Calculated properties

| formula | symmetry | system | experiment | method | volume [Å³/atom] |
|---|---|---|---|---|---|
| Ag2 Pt1 | #139 | - | - | SevenNet-l3i5 (machine-learned potential) | 17.2 |
| hexagonal dinickel phosphide | - | -1.2% uniaxial strain along [0001] | unstrained Ni2P (P-62m): volume 11.17 Å³/atom (diffraction) | DFT (PBE) | 11.2 |
| KLaTi2O6 | Pmm2 | - | - | SevenNet-0 (machine-learned potential) | 12.4 |
| open-framework silicon (Si24) | - | -1.5% biaxial strain in the (100) plane | unstrained Si (Fd-3m): volume 20.02 Å³/atom (300 K, diffraction) | SevenNet-0 (machine-learned potential) | 21.6 |
| B1 In1 N1 Sb1 | #160 | - | - | vdW-DF-C09 | 17.5 |
| Ge3 Ni4 Si1 | #6 | +2% uniaxial strain along [010] | - | DFT (PBEsol) | 12.8 |
| HfSnS4 | P3m1 | - | - | MACE-MPA-0+D3(BJ) (machine-learned potential) | 21.9 |
| Ge2Sc2S2Te3 | Cm | - | - | PET-OMAD-S (machine-learned potential) | 25.0 |
| Ga1 In3 N4 | #156 | +1.5% biaxial strain in the (0001) plane | - | GFN1-xTB (tight binding) | 16.4 |
| As1 Lu1 O6 Pb2 | #123 | - | - | r2SCAN meta-GGA | 13.5 |
| YB3O6 (yttrium metaborate) | #72 | -2.4% biaxial strain in the (100) plane | - | r2SCAN+SOC | 9.5 |
| S1 Se2 Te1 Zn4 | #156 | - | - | DFT (PBEsol) | 22.9 |
| ZnTe (zinc telluride) | - | -1.5% biaxial strain in the (001) plane | unstrained ZnTe (F-43m): volume 28.22 Å³/atom (diffraction) | Stillinger-Weber (force field) | 28.0 |
| N5 Nb4 Ti1 | #139 | - | - | r2SCAN+D3(BJ) | 10.4 |
| FeSi-type ruthenium monosilicide | - | - | - | DFT (PBEsol) | 13.0 |
| wurtzite indium antimonide | - | started as Cmc21 | InSb (F-43m): volume 34.12 Å³/atom (diffraction) | r2SCAN+SOC | 35.2 |
| Cu1 Nb1 O3 | #167 | - | Cu1 Nb1 O3 (C2/m): volume 13.54 Å³/atom (diffraction) | DFT (PBE) | 11.4 |
| C2 V1 W1 | #156 | - | - | DFT (PBE) | 12.2 |
| Mo2 S3 Te1 | #156 | - | - | rev-vdW-DF2 | 19.5 |
| In1 Li1 O1 | #123 | at 2.5 GPa | - | DFT (PBEsol) | 12.8 |
| S1 Se1 Te1 Zn3 | #8 | -2.4% uniaxial strain along [010] | - | revPBE+D3(BJ) | 23.3 |
| HfZrTi2O8 | I-4 | - | - | MACE-MPA-0 (machine-learned potential) | 11.0 |
| L21 AuAgZn2 | - | - | volume 15.60 Å³/atom (diffraction) | PBE+D3 | 15.7 |
| Dy2FeRh2Sn5 | Cmc21 | - | - | DFT (PBE) | 21.2 |